DFT results

DFT (r2SCAN) run on Pd₂LaSi₃ [P6/mmm] (remark: doubtful) finished: density of states within about 0.2 eV of the Fermi level = 0.404 states/eV per atom
DFT (PBEsol) run on SnNi₂Mo [Fm3̄m], +1% biaxial strain in the (001) plane finished: density of states within about 0.2 eV of the Fermi level = 1.098 states/eV per atom, mean Fermi velocity = 2.301 10⁵ m/s, spin polarisation near the Fermi level = 33.02 %, largest spin moment on one atom = 0.737 μB, energy relative to the unstrained cell = -0.514 meV/atom, mean in-plane stress, positive in tension = -0.464 GPa
DFT (PBEsol) run on AlCo [Pm3̄m], on the lattice of CoSi finished: density of states within about 0.2 eV of the Fermi level = 0.404 states/eV per atom, mean Fermi velocity = 3.430 10⁵ m/s, largest spin moment on one atom = 0.000 μB
DFT (PBE) run on L11 CoPt [R-3m] finished: density of states within about 0.2 eV of the Fermi level = 1.000 states/eV per atom, mean Fermi velocity = 4.066 10⁵ m/s, spin polarisation near the Fermi level = -64.18 %, largest spin moment on one atom = 1.884 μB [observed: CoPt (P4/mmm): ordered moment 1.7 μB (powder, for Co, neutron diffraction)]